TlNi₅P in P4/mmm, tetragonal by GGA-PBEsol -> volume 12.3 Å³/atom
Ni₉Mn₂Hf in P4/mmm, tetragonal, under uniaxial strain of +1.5% in the [100] direction by HSE -> density of states within about 0.4 eV of the Fermi level 0.239 states/eV per atom, spin polarisation near the Fermi level -21.58 %, largest spin moment on one atom 3.977 μB
Al₄Fe₅Ge in P4/mmm, tetragonal by GGA-PBEsol -> magnetic moment 0.25 μB/atom
Ba₄SiCl₄ in C2/m, monoclinic by PET-MAD-S 1.6 (machine-learned potential) -> shear modulus (Hill average) 7.23 GPa, Young's modulus (Hill average) 19.14 GPa, Poisson's ratio (Hill average) 0.323, longitudinal speed of sound in a polycrystal 2.900 km/s, transverse speed of sound in a polycrystal 1.482 km/s, elastic Debye temperature 144.2 K
C₂H₂BClF₃N in P1̄, triclinic, under 1.5 GPa pressure by r2SCAN+D3(BJ) -> computed band gap 5.00 eV
In3Ga2As2Sb3 in C2 by evGW0@r2SCAN -> computed band gap 0.55 eV
ordered In₀.₆Al₀.₄P₀.₆Sb₀.₄ in Imm2, orthorhombic, under uniaxial strain of +1% in the [100] direction by r²SCAN -> longest distance from Al to its first shell of neighbours 2.645 Å, mean transverse strain -0.274 %
OsPbF₆ in R3̄, rhombohedral by HSE (remark: without LO-TO splitting) -> highest zone-center phonon 635 cm-1
Tl₃AsSe₃ in R3m, rhombohedral, under uniaxial strain of +0.75% in the [11̄00] direction by GGA-PBEsol -> computed band gap 0.29 eV [experiment: unstrained Tl3AsSe3 (R3m): band gap 1.3 eV]
SbPS in P4/nmm, tetragonal by r2SCAN+D3(BJ) -> formation energy 0.12 eV/atom
Al₂Sc₂YN₅ in C2/m, monoclinic by r²SCAN -> hole mass (harmonic mean over directions) 0.478 m_e
Ag₃Ni₂ in Immm, orthorhombic, lattice fixed to that of Ni₂Cu₃ by GGA-PBEsol -> density of states within about 0.2 eV of the Fermi level 0.756 states/eV per atom, shear modulus (Hill average) 106.3 GPa, Young's modulus (Hill average) 298.4 GPa, Poisson's ratio (Hill average) 0.403, longitudinal speed of sound in a polycrystal 6.964 km/s, transverse speed of sound in a polycrystal 2.809 km/s
HfSc₂Ba₃O₉ in P3̄m1, trigonal by SevenNet-0 (machine-learned potential) -> shear modulus (Hill average) 61.62 GPa, Young's modulus (Hill average) 158.3 GPa, elastic constant C11 200.4 GPa, elastic constant C12 78.62 GPa, elastic constant C13 87.15 GPa, elastic constant C33 195.6 GPa
PbHgSe in P3m1, trigonal by r²SCAN -> formation energy -0.35 eV/atom
La₂Te₂S in R3̄m, rhombohedral, +3% (0001) biaxial strain by r2SCAN+D3(BJ) -> computed band gap 1.47 eV
ZnCu₂SiSe₄ in Pmn2₁, orthorhombic by rVV10 -> median energy of the optical transitions 3.767 eV
LaTiNO2 in I212121, +3% biaxial strain in the (001) plane by GGA-PBEsol -> volume 12.6 Å³/atom
ordered Ba₀.₅Sr₀.₅Te in P4/mmm, tetragonal by vdW-DF-C09 -> formation energy -1.90 eV/atom
C₄Br₂F₆Te in C2/c, monoclinic, under 6 GPa pressure by HSE06+D3 -> volume 14.3 Å³/atom
SrFeSb2O6 in R3, on the lattice of CaFeSb2O6 by HSE -> computed band gap 2.29 eV
chalcopyrite GaCuS₂ in I4̄2d, tetragonal by r²SCAN -> shear modulus (Hill average) 38.11 GPa, Young's modulus (Hill average) 99.65 GPa, elastic constant C11 116.7 GPa, elastic constant C12 69.48 GPa, elastic constant C13 71.29 GPa
Pt3S2Se2Te2 in P3m1, +1.5% uniaxial strain along [11-20] by LAK -> density of states within about 0.2 eV of the Fermi level 0.205 states/eV per atom
InFe₂Y₂ in Cmmm, orthorhombic, -0.8% (010) biaxial strain by r²SCAN -> lattice constant a 3.668 Å, lattice constant b 13.65 Å, lattice constant c 4.106 Å, density 6.532 g/cm³, mean distance to the nearest neighbour 2.575 Å, shortest distance from Fe to its first shell of neighbours 2.090 Å
orthorhombic SnSe in Pnma, orthorhombic by DFT-LDA -> computed smallest direct gap 0.842 eV [experiment: smallest direct gap 1.07 eV (orthorhombic (GeS-type, Pnma), single crystal, 20 K, photoreflectance)]
Ga₂SbBi in P4̄m2, tetragonal by r²SCAN -> elastic constant C44 34.85 GPa, Poisson's ratio (Hill average) 0.253, longitudinal speed of sound in a polycrystal 3.637 km/s, transverse speed of sound in a polycrystal 2.090 km/s, elastic Debye temperature 221.5 K
Au₂PdNi₃Ta₂ in Ibam, orthorhombic, Ibam ordered phase, 50% dissimilar pairs by HSE (remark: doubtful: it includes the strain energy of another functional's geometry) -> energy relative to the C222 order -9.151 meV/atom
SbInF₆ in R3̄, rhombohedral, -0.75% (0001) biaxial strain by sX-LDA -> computed smallest direct gap 4.663 eV
delafossite AgAlO2 in R-3m by GGA-PBEsol -> shear modulus (Hill average) 63.93 GPa, Young's modulus (Hill average) 170.6 GPa, elastic constant C11 302.9 GPa, elastic constant C12 86.46 GPa, elastic constant C13 73.47 GPa
MnSc₆TeSe in P6̄2m, hexagonal by r²SCAN -> density of states within about 0.4 eV of the Fermi level 0.762 states/eV per atom, spin polarisation near the Fermi level 16.51 %, largest spin moment on one atom 3.197 μB
TaNbWMo in F-43m by HSE (remark: without LO-TO splitting) -> highest zone-center phonon 245 cm-1
In₂PbTe₄ in I422, tetragonal by GGA-PBEsol -> volume 33.0 Å³/atom
CoIrLu₂ in P4/mmm, tetragonal, under 10 GPa pressure by DFT-LDA -> volume 15.9 Å³/atom